Simulation summary

GeZn2O3 (P63mc) by MACE-MPA-0 (machine-learned potential) -> atomic volume 14.0 Å^3/atom
MgSnGe$_{2}$Sb$_{4}$ (Cm), -1.5% uniaxial strain along [010] by MACE-MPA-0 (machine-learned potential) -> atomic volume 26.3 Å^3/atom
TiTaO$_{4}$ (P$\bar{4}$m2) by MACE-MPA-0 (machine-learned potential) -> atomic volume 10.5 Å^3/atom
GeSc$_{2}$Se$_{2}$Te$_{2}$ (R3m), at 2 GPa by LDA -> atomic volume 24.8 Å^3/atom
PdAu$_{2}$In$_{3}$ (Cmmm), -1% biaxial strain in the (100) plane by PBEsol -> atomic volume 20.8 Å^3/atom
YInTaNbO$_{8}$ (P2) by r2SCAN -> atomic volume 12.4 Å^3/atom
SnC (Fm$\bar{3}$m) by SevenNet-l3i5 (machine-learned potential) -> atomic volume 13.7 Å^3/atom
HfWO4 (Pmn21), -1.2% biaxial strain in the (001) plane by PBE -> atomic volume 12.1 Å^3/atom
FeCoNi2 (F-43m) by PBE -> atomic volume 11.3 Å^3/atom
Ta$_{2}$NbCN$_{2}$ (P3m1) by SevenNet-l3i5 (machine-learned potential) -> atomic volume 11.2 Å^3/atom
ordered Sn$_{0.5}$Ge$_{0.5}$N (Ima2) by PET-OMat-S (machine-learned potential) -> atomic volume 14.4 Å^3/atom
Ni$_{4}$AgZn$_{5}$ (P4/mmm), -1.5% uniaxial strain along [110] by PET-OMat-S (machine-learned potential) -> atomic volume 12.8 Å^3/atom
ordered MoS$_{1.5}$Se$_{0.5}$ (P3m1) by PBE+D3(BJ) -> atomic volume 17.9 Å^3/atom
AuBiSn$_{2}$O$_{6}$ (Pmm2) by PBE (remark: doubtful) -> atomic volume 14.5 Å^3/atom
GeTi$_{3}$O$_{8}$ (P$\bar{4}$m2) by GFN1-xTB (tight binding) (remark: doubtful: it relaxed to a cell whose proportions differ from the given one's by over 8%) -> atomic volume 10.2 Å^3/atom
Zn2SnTe3 (P3m1) by LDA -> atomic volume 31.0 Å^3/atom
CaZrC$_{4}$ (P$\bar{1}$), +3.6% biaxial strain in the (001) plane by PBE -> atomic volume 13.7 Å^3/atom
Ti$_{3}$Nb$_{2}$WN$_{6}$ (Cmmm) by PET-OMat-S (machine-learned potential) -> atomic volume 10.3 Å^3/atom
ordered HfGe$_{0.5}$Si$_{0.5}$O$_{4}$ (C2/m) by SevenNet-l3i5 (machine-learned potential) -> atomic volume 10.8 Å^3/atom
MgZnO2 (R-3m), +1% biaxial strain in the (0001) plane by rigid-ion Morse (force field) -> atomic volume 9.4 Å^3/atom
HgZn2SeTe2 (P3m1), at 4 GPa by Stillinger-Weber (force field) -> atomic volume 26.3 Å^3/atom
NiO (P4$_{2}$/mmc) by MACE-MPA-0 (machine-learned potential) -> atomic volume 11.0 Å^3/atom [lab value: NiO (Fm-3m): volume = 9.11 Å³/atom (diffraction)]
Zn$_{2}$GeHfO$_{6}$ (R3), +1.6% biaxial strain in the (0001) plane by PET-OMat-S+D3(BJ) (machine-learned potential) -> atomic volume 11.0 Å^3/atom
CSi$_{5}$ (P$\bar{6}$m2), +0.5% biaxial strain in the (0001) plane by GFN1-xTB (tight binding) -> atomic volume 18.4 Å^3/atom
In2GaAsSb2 (P3m1) by optB86b-vdW -> atomic volume 31.3 Å^3/atom
pyrite-type NiAs2 (Pa-3) by PBE -> atomic volume 16.2 Å^3/atom [lab value: volume = 16.01 Å³/atom (diffraction)]
Fe2Ni (I4/mmm), started as Fmmm by MACE-MPA-0 (machine-learned potential) -> atomic volume 11.6 Å^3/atom
IrNiGeSi (Pmn2$_{1}$) by PBE -> atomic volume 14.3 Å^3/atom
ZrNbRu$_{2}$Si$_{2}$ (Pm), -1% uniaxial strain along [100] by PBE -> atomic volume 15.4 Å^3/atom
ordered Cd$_{0.5}$Zn$_{0.5}$S (R3m) by PET-OMat-S (machine-learned potential) -> atomic volume 23.1 Å^3/atom
α-Ga2O3 (R-3c), -0.5% biaxial strain in the (11-20) plane by GFN1-xTB (tight binding) -> atomic volume 10.4 Å^3/atom [lab value: unstrained Ga2O3 (C2/m): volume = 10.44 Å³/atom (273 K, diffraction)]
Se (C2/m), at 4.5 GPa by LDA -> atomic volume 21.1 Å^3/atom [lab value: Se (P21/c) at ambient pressure: volume = 30.13 Å³/atom (diffraction)]